crystal; space group; case; lab value; method; remark; result
Sr4S3; R-3m; -; -; r2SCAN; -; average volume per atom 31.6 Å^3/atom
Mg2Sc2Au2AgZn; P-4m2; Mg_Au[0] center (site 1 of 2), cell size N_atoms = 32; -; HISS; -; average DOS within approximately ±0.4 eV of the Fermi level 0.403 states/eV per atom
Ga4PAs3; P-4m2; neutral P vacancy, 32-atom cell; Ga4PAs3 (alloy, F-43m): band gap = 1.72 eV (film, photoluminescence); HSE06; -; "calculated largest energy gap near the Fermi level 0.417 eV; calculated ε(lowest unoccupied) − ε(highest occupied) 0.000 eV"
Hf2Ni2Au; P4/mbm; -; -; MS-PBEl; -; calculated Eg 0.00 eV
V5Co(010); Cmmm; 6.1 Å thin film; -; HSE06; doubtful: it includes the strain energy of another functional's geometry; γ_surf 3.32 J/m^2
orthorhombic CaVO3(100); Pnma; 5.3 Å thin film; -; r2SCAN+D3(BJ); -; average DOS within approximately ±0.4 eV of the Fermi level 0.398 states/eV per atom
ordered W0.75Mo0.25Ru3; Pmm2; V_Ru[0] center (site 5 of 8), cell size N_atoms = 32; -; r2SCAN; -; "mean outward relaxation of the nearest neighbours around the defect -0.021 Å; largest displacement of a host atom 0.056 Å"
CdRh2O4; Fd-3m; -; -; evGW0@r2SCAN; -; "calculated largest energy gap near the Fermi level 1.800 eV; calculated ε(lowest unoccupied) − ε(highest occupied) 1.800 eV"
La2PdCu3As4; C222; Li_Cu center (4-fold site), 1/9 substitution; -; PBEsol; -; average DOS within approximately ±0.4 eV of the Fermi level 0.301 states/eV per atom
PdPtOCl2; C2/c; -; -; HSE06; -; formation energy from the elements -0.56 eV/atom
GeBi4Te7; P-3m1; Er_Bi center (site 2 of 2), 1/12 substitution; undoped GeBi4Te7 (P-3m1): band gap = 0.21 eV (electrical resistivity); HSE06; doubtful; calculated largest energy gap near the Fermi level 1.030 eV
BaYPd2Ga2; P-3m1; -; -; HSE06; -; average DOS within approximately ±0.2 eV of the Fermi level 0.624 states/eV per atom